Simulation summary

Calculations on V5Ni in Cmmm (at 1.5 GPa) with PET-OMat-S (machine-learned potential) yield a volume of 12.9 Å³ per atom.

Calculations on SrTiO3 in Imma with r2SCAN+D3(BJ) yield a volume of 11.8 Å³ per atom. Measurements on SrTiO3 (Pm-3m) find a volume of 11.91 Å³/atom (diffraction).